With r2SCAN+D3(BJ), we obtain for C₆H₂₂Br₄N₂Sn (P1̄) (at 2 GPa) a volume per atom of 10.2 A^3/atom.
With DFT (LDA), we obtain for FeCoAl2 (P4/mmm) a mean density of states in a window of roughly ±0.2 eV centred on E_F of 0.813 states/eV per atom, a mean carrier speed at the Fermi energy of 2.863 10⁵ m/s, a spin polarization ratio near the Fermi energy of -41.37 % and a largest atomic spin magnetic moment of 0.371 Bohr magnetons.
Calculations on orthorhombic perovskite potassium metaniobate with DFT-HSE06 yield a volume per atom of 13.0 A^3/atom. When it is measured, the volume is 12.94 Å³/atom (diffraction).
Calculations on Ge2 Sb2 Se5 (P3̄m1) (-0.5% uniaxial strain along [1-100]) with rev-vdW-DF2 yield a volume per atom of 25.2 A^3/atom.